1. NiPdSi(10-10) surface (space group P-62m), t_film = 15.9 Å: DFT-PBE work function Φ 4.71 eV
2. Co4Fe(001) surface (space group C2/m), t_film = 5.3 Å: DFT-PBEsol work function Φ 4.63 eV
3. S4SnV (space group C2/m), 2D form, 2L: DFT (LDA) work function Φ 6.16 eV
4. trigonal Te(0001) surface, t_film = 8.0 Å: DFT-PBE work function Φ 4.56 eV [expt.: Te (P3121): work function = 5 eV (photoelectric)]
5. hcp Y(10-10) surface (space group P6_3/mmc), t_film = 15.6 Å: DFT-PBEsol work function Φ 3.36 eV [expt.: Y (hcp, P63/mmc): work function = 3.1 eV (polycrystal)]
6. WMoN (space group Imma), (110) surface, 7.5 Å film: DFT-r2SCAN work function Φ 4.30 eV
7. GaGeTe, neutral Ga vacancy (V_Ga) in a sheet, cell size N_atoms = 24: RPBE (remark: doubtful) work function Φ 4.73 eV
8. PdNiGeSi (space group Pmn21), (100) surface, 7.0 Å film: DFT-PBE work function Φ 4.53 eV
9. AuGa2, film with its surfaces parallel to the (111) planes, slab thickness of about 14 Å: DFT-PBEsol work function Φ 4.27 eV
10. NbO6Ta2(10-10) surface (space group P-3m1), t_film = 9.4 Å: DFT-r2SCAN work function Φ 4.21 eV
11. SiTi(010) surface (space group Cmmm), t_film = 10.3 Å: DFT-PBEsol work function Φ 3.70 eV
12. WReSe4 (space group P-1), sheet, 2 layers: DFT-PBE (remark: doubtful: the cells may differ in a second way, such as a distortion that only some of them made, so their differences needn't come from the stated change) work function Φ 4.70 eV
13. Br6OsRb2(111) surface (space group Fm-3m), t_film = 17.9 Å: DFT-r2SCAN work function Φ 5.09 eV
14. GeSiW(100) surface (space group I4mm), t_film = 8.1 Å: DFT-PBE work function Φ 4.83 eV
15. Mg3Sc, film with its surfaces parallel to the (111) planes, t ≈ 8 Å, outermost Mg atoms replaced with Pd: DFT-PBE work function Φ 3.61 eV
16. Te4TiV (space group P2/m), 2D form, 2L: r2SCAN+D3(BJ) (remark: doubtful) work function Φ 5.12 eV
17. Co2GeLaSi(100) surface (space group I4mm), t_film = 6.0 Å: DFT-PBE work function Φ 3.82 eV
18. Ge2NiPd(100) surface (space group Pmn2_1), t_film = 3.5 Å: DFT-PBEsol work function Φ 4.87 eV
19. ordered Hf0.5Ti0.5Si(010) surface (space group P2_1/m), t_film = 7.4 Å: DFT-PBE work function Φ 3.75 eV
20. η-AuSn4(001) surface (space group Ccce), t_film = 6.7 Å: DFT (LDA) work function Φ 4.25 eV
21. B20 CoSi(001) surface, t_film = 8.9 Å: revPBE work function Φ 4.41 eV [expt.: CoSi (P213): work function = 4.87 eV (polycrystal)]
22. bct Sn(110) surface (space group I4/mmm), t_film = 5.0 Å: DFT (LDA) work function Φ 4.55 eV [expt.: Sn (I41/amd): work function = 4.39 eV (mean of literature values)]
23. CoPd, film with its surfaces parallel to the (001) planes, film thickness ~9 Å, {311}-oriented with respect to the parent cubic axes: DFT-PBEsol work function Φ 4.89 eV
24. ordered W0.5Mo0.5Si2(100) surface (space group C2/m), t_film = 3.9 Å: DFT (LDA) work function Φ 4.59 eV
25. Co2FeSi6(10-10) surface (space group P-3m1), t_film = 13.0 Å: DFT-PBE (remark: doubtful) work function Φ 4.57 eV
26. PtTe (space group P63/mmc), (10-10) surface, 7.3 Å film: DFT-r2SCAN work function Φ 4.65 eV
27. FePSe3 (space group R-3), 2D form, 3L: PBE+D3(BJ) (remark: doubtful) work function Φ 4.80 eV
28. CrN3Sr3(0001) surface (space group P6_3/m), t_film = 7.9 Å: DFT-PBE (remark: doubtful) work function Φ 2.63 eV
29. Hf2ZrCN2 (space group P-3m1), (10-10) surface, 5.6 Å film: DFT-PBEsol work function Φ 3.84 eV
30. Si2Sr(001) surface (space group P4_132), t_film = 4.9 Å: DFT-PBE work function Φ 2.92 eV
31. hexagonal FeSe(10-10) surface (space group P6_3/mmc), t_film = 13.3 Å: DFT-PBE work function Φ 5.08 eV [expt.: FeSe (P4/nmm): work function = 5.05 eV (on the (001) face, by laser photoemission, on a cleaved crystal)]
32. VPtNi (space group Imm2), (100) surface, 4.0 Å film: DFT-PBEsol work function Φ 4.89 eV